{"compound": "Ca2LaC2", "space_group": "R-3m", "method": "r2SCAN+D3(BJ)", "ρ_calc [g cm⁻³]": 3.365, "average nearest-neighbor distance [Å]": 2.575, "cell parameter a [Å]": 3.875, "unit-cell edge length c [Å]": 27.67, "average of the 6 shortest interatomic distances from the C site [Å]": 2.640}
{"compound": "rhombohedral F1 H1 O1 Zn1", "space_group": "R3m", "system": "initial symmetry: Cm (No. 8)", "method": "GGA-PBEsol", "remark": "doubtful: two programs disagree under PBEsol", "ne − no": -0.069}
{"compound": "cubic As1 In4 P3", "space_group": "Pm-3m", "method": "GFN1-xTB (tight binding)", "transverse wave speed cT in a polycrystalline solid [km/s]": 2.594, "ΘD (elastic) [K]": 318.8}
{"compound": "rhombohedral Al3 As1 Bi4 In2", "space_group": "R3m", "method": "GGA-PBEsol", "formation enthalpy [eV per atom]": 0.06}
{"compound": "monoclinic Ca1 Cl4 K2", "space_group": "C2/m", "system": "under biaxial strain of -1% in the (010) plane", "method": "GGA-PBEsol", "remark": "without LO-TO splitting", "highest optical phonon frequency at Γ [cm^-1]": 259}
{"compound": "trigonal Hg1 Mg2 Te6 Zn3", "space_group": "P3m1", "method": "GGA-PBEsol", "bulk modulus [GPa]": 43}
{"compound": "rhombohedral Mg1 Pb2 Sn2 Te5", "space_group": "R3m", "method": "HLE17", "conduction-band effective mass [m0]": 0.19}
{"compound": "tetragonal Hf1 In6 Mg2 Zr3", "space_group": "I4mm", "system": "at a pressure of 1.5 GPa", "method": "TM", "near-Fermi-level density of states (DOS, window half-width ≈ 0.4 eV) [states/eV per atom]": 0.544}
{"compound": "A15 V3Ge", "space_group": "Pm-3n", "system": "under uniaxial strain of -0.5% in the [001] direction", "method": "GGA-PBEsol", "volume [A^3/atom]": 13.0, "measured": "unstrained V3Ge (Pm-3n): volume 13.65 Å³/atom (diffraction)"}
{"compound": "rutile-type IrO2", "system": "under uniaxial strain of +3% in the [001] direction", "method": "MS-B86bl", "volume [A^3/atom]": 10.9, "measured": "unstrained IrO2 (P42/mnm): volume 10.68 Å³/atom (diffraction)"}
{"compound": "LaRhSi", "space_group": "P4/nmm", "method": "SevenNet-0 (machine-learned potential)", "volume [A^3/atom]": 21.2}
{"compound": "AgCu2AlS4", "space_group": "I-42m", "method": "r2SCAN meta-GGA", "basal-plane resistivity due to electron-phonon scattering at room temperature [uOhm cm]": 59.67, "ρph(300 K) along c [uOhm cm]": 74.23, "λep": 0.497, "electron mean free path (EMFP) at room temperature [nm]": 3.732}
{"compound": "LiGaSSe", "space_group": "I212121", "method": "PET-OMAD-S+D3(BJ) (machine-learned potential)", "formation enthalpy [eV per atom]": -0.99}
{"compound": "cubic Fe1 Ge1 Ru1 Ti1", "space_group": "F-43m", "system": "under uniaxial strain of +3% in the [001] direction", "method": "PET-OMat-S (machine-learned potential)", "remark": "without LO-TO splitting", "highest optical phonon frequency at Γ [cm^-1]": 263}
{"compound": "tetragonal Ba1 In1 Sr2", "space_group": "I4/mmm", "method": "r2SCAN+SOC", "formation enthalpy [eV per atom]": -0.29}
{"compound": "orthorhombic B4 P3 Sb1", "space_group": "Amm2", "system": "+1.5% uniaxial deformation along [100], cell otherwise fixed", "method": "GFN1-xTB (tight binding)", "calculated band-gap energy [eV]": 1.17}
{"compound": "TiIrCoGe", "space_group": "I-4m2", "system": "+2% uniaxial strain along [001]", "method": "GGA-PBEsol", "volume [A^3/atom]": 13.2}
{"compound": "rhombohedral B1 Ga1 P2", "space_group": "R3m", "system": "(10-10) in-plane biaxial strain of +1.5%, no out-of-plane cell relaxation", "method": "r2SCAN meta-GGA", "average nearest-neighbor distance [Å]": 2.089, "shortest Ga–neighbor distance in the first coordination shell [Å]": 2.266, "longest Ga–X distance (X = first-shell neighbor) [Å]": 2.375}
{"compound": "hexagonal Al3 Co1 Mg2", "space_group": "P63/mmc", "method": "GGA-PBEsol", "C33 [GPa]": 184.3, "C44 [GPa]": 57.70, "VRH Poisson's ratio": 0.253, "polycrystalline P-wave velocity [km/s]": 6.981, "transverse wave speed cT in a polycrystalline solid [km/s]": 4.017, "ΘD (elastic) [K]": 527.4}
{"compound": "rhombohedral Cs3 F3 O3 Te1", "space_group": "R3", "method": "r2SCAN meta-GGA", "cell parameter a [Å]": 6.742, "ρ_calc [g cm⁻³]": 4.847, "average nearest-neighbor distance [Å]": 2.268}
{"compound": "monoclinic Be3 Cd2 S1 Te4", "space_group": "Cm", "method": "r2SCAN meta-GGA", "conduction-band effective mass [m0]": 0.28}
{"compound": "trigonal Ge2 S2 Sn1 Te1", "space_group": "P3m1", "method": "r2SCAN+SOC", "volume [A^3/atom]": 25.1}
{"compound": "monoclinic Pt2 Se4 Ta1 Te2", "space_group": "C2/m", "method": "rVV10", "bulk modulus [GPa]": 38}
{"compound": "tetragonal Ba1 Co1 Mn1 P2", "space_group": "I-4m2", "method": "r2SCAN meta-GGA", "near-Fermi-level density of states (DOS, window half-width ≈ 0.2 eV) [states/eV per atom]": 0.535, "Hill-averaged shear modulus GH [GPa]": 59.34, "Young's modulus (Voigt–Reuss–Hill average) [GPa]": 147.5, "C11 [GPa]": 200.4, "C12 [GPa]": 59.34, "C13 [GPa]": 60.61}